Calculated properties

We ran rev-vdW-DF2 on cubic Cr2HgS4 (No. 227) and found that its magnetic moment is 0.86 μB per atom. When Cr2HgS4 (Fd-3m) is measured, the saturation moment per atom is 0.764 μB (spinel). When mullite-type Bi2Fe4O9 is calculated with vdW-DF2 (remark: in its own antiferromagnetic order), the magnetic moment is 0.00 μB per atom. We ran RPBE on B2 AlRu and found that its magnetic moment is 0.00 μB per atom. We ran BLYP on TaMn2 (P63/mmc) (remark: in its own antiferromagnetic order) and found that its magnetic moment is 0.00 μB per atom. We ran r2SCAN+rVV10 on C40 NbSi2 and found that its magnetic moment is 0.00 μB per atom. We ran AM05 on NaO6Si2V pyroxene and found that its magnetic moment is 0.20 μB per atom. When spinel CuS4V2 is calculated with LDA (remark: in its own antiferromagnetic order), the magnetic moment is 0.00 μB per atom. We ran r2SCAN+D4 on perovskite O3TiY (No. 62) and found that its magnetic moment is 0.20 μB per atom. When it is measured, the saturation moment per atom is 0.168 μB (orthorhombic GdFeO3-type perovskite, single crystal, 5 K, SQUID magnetometry). When monoclinic CeNaP2Se6 (No. 14) is calculated with PBE, the magnetic moment is 0.10 μB per atom. When kagome Bi5CsTi3 is calculated with optB86b-vdW, the magnetic moment is 0.00 μB per atom. We ran RPBE on Eu2ZnGe2OS6 (P-421m) (remark: in its own antiferromagnetic order) and found that its magnetic moment is 0.00 μB per atom. We ran r2SCAN+D4 on Sr2YbNbO6 (P21/c) (remark: in its own antiferromagnetic order) and found that its magnetic moment is 0.00 μB per atom. When cubic CeS (No. 225) is calculated with r2SCAN+D4 (remark: in its own antiferromagnetic order), the magnetic moment is 0.00 μB per atom. We ran HSE06 on GdAs (Fm-3m) (remark: in its own antiferromagnetic order) and found that its magnetic moment is 0.00 μB per atom. We ran r2SCAN0 on orthorhombic BaF4Fe (No. 36) (remark: in its own antiferromagnetic order) and found that its magnetic moment is 0.00 μB per atom. We ran rVV10 on tolbachite (Cl2Cu) (No. 12) (remark: in its own antiferromagnetic order) and found that its magnetic moment is 0.00 μB per atom. When C14 ScFe2 (P63/mmc) is calculated with revPBE+D3, the magnetic moment is 0.84 μB per atom. In experiments on it, the net moment is 0.773 μB/atom (at 4 K, from magnetisation isotherms, on a powder). When hexagonal Br3CsMn (No. 194) is calculated with HSEsol (remark: in its own antiferromagnetic order), the magnetic moment is 0.00 μB per atom. When cubic perovskite Cl3MnTl (No. 221) is calculated with BLYP (remark: in its own antiferromagnetic order), the magnetic moment is 0.00 μB per atom. We ran revPBE on orthorhombic BFeO4Pb (No. 62) (remark: in its own antiferromagnetic order) and found that its magnetic moment is 0.00 μB per atom. We ran r2SCAN on monoclinic CeClMoO4 (No. 7) (remark: in its own antiferromagnetic order) and found that its magnetic moment is 0.00 μB per atom. When Magnéli phase O7V4 is calculated with optB88-vdW, the magnetic moment is 0.55 μB per atom. We ran vdW-DF3-opt2 on hexagonal IrSi3 (No. 186) and found that its magnetic moment is 0.00 μB per atom. We ran vdW-DF-cx on FeB-type BTi and found that its magnetic moment is 0.00 μB per atom. When MnGeO3 (Pbca) is calculated with optB88-vdW (remark: in its own antiferromagnetic order), the magnetic moment is 0.00 μB per atom. We ran HSE06 on rhombohedral CrF3 (No. 167) (remark: in its own antiferromagnetic order) and found that its magnetic moment is 0.00 μB per atom. We ran r2SCAN on rhombohedral Cr2O3 (No. 167) (remark: in its own antiferromagnetic order) and found that its magnetic moment is 0.00 μB per atom. When monoclinic Al13Fe4 is calculated with revTPSS, the magnetic moment is 0.00 μB per atom. When columbite CoNb2O6 is calculated with revPBE, the magnetic moment is 0.33 μB per atom. When rock-salt OV is calculated with PBE0 (remark: in its own antiferromagnetic order), the magnetic moment is 0.00 μB per atom. When kamiokite (Fe2Mo3O8) is calculated with rVV10 (remark: in its own antiferromagnetic order), the magnetic moment is 0.00 μB per atom. When monoclinic CrF2 (No. 14) is calculated with r2SCAN, the magnetic moment is 1.33 μB per atom.